First-principles data

[r2SCAN meta-GGA] Hf3TiB2C3 (P3m1): electron-phonon resistivity at 300 K = 20.8 micro-ohm cm
[r2SCAN meta-GGA] Hf3RuOs2 (P-3m1): electron-phonon resistivity at 300 K = 4.4 micro-ohm cm
[r2SCAN meta-GGA] Bi3Po2Te2 (R-3m): electron-phonon resistivity at 300 K = 73.5 micro-ohm cm
[r2SCAN meta-GGA] TaNi2TeSe (Pnma): electron-phonon resistivity at 300 K = 71.1 micro-ohm cm
[DFT (PBEsol)] CaRh3Ga2 (P6/mmm): electron-phonon resistivity at 300 K = 23.8 micro-ohm cm
[DFT (PBEsol)] rock-salt zirconium nitride (Fm-3m): electron-phonon resistivity at 300 K = 11.1 micro-ohm cm [measured: resistivity 20 μΩ cm (cubic, 293 K)]
[DFT (PBEsol)] C15 KBi2: electron-phonon resistivity at 300 K = 26.9 micro-ohm cm
[r2SCAN meta-GGA] Ti4VC5 (I4/m): electron-phonon resistivity at 300 K = 25.8 micro-ohm cm
[r2SCAN meta-GGA] HfRuP (P-62m): electron-phonon resistivity at 300 K = 189.6 micro-ohm cm
[r2SCAN meta-GGA] TiNb3 (Immm): electron-phonon resistivity at 300 K = 46.5 micro-ohm cm [measured: Nb0.75Ti0.25 (alloy, Im-3m): resistivity 35 μΩ cm (polycrystal, 300 K, annealed 1000 C, water quenched)]
[r2SCAN meta-GGA] MnP-type nickel monosilicide: electron-phonon resistivity at 300 K = 9.3 micro-ohm cm [measured: resistivity 14 μΩ cm]
[r2SCAN meta-GGA] Heusler ScPd2Sn (Fm-3m): electron-phonon resistivity at 300 K = 47.5 micro-ohm cm [measured: resistivity 86.38 μΩ cm (polycrystal, 300 K, ac van der Pauw four-probe)]
[r2SCAN meta-GGA] ZrNbC2 (P4/nmm): electron-phonon resistivity at 300 K = 48.8 micro-ohm cm [measured: Zr0.5Nb0.5C (alloy, Fm-3m): resistivity 68 μΩ cm (before irradiation)]
[r2SCAN meta-GGA] Hf3Ti2SnB8 (P-6m2): electron-phonon resistivity at 300 K = 10.2 micro-ohm cm
[DFT (PBEsol)] NaCa3Zr4N8 (R-3m): electron-phonon resistivity at 300 K = 68.8 micro-ohm cm
[r2SCAN meta-GGA] aluminum diboride (P6/mmm): electron-phonon resistivity at 300 K = 4.0 micro-ohm cm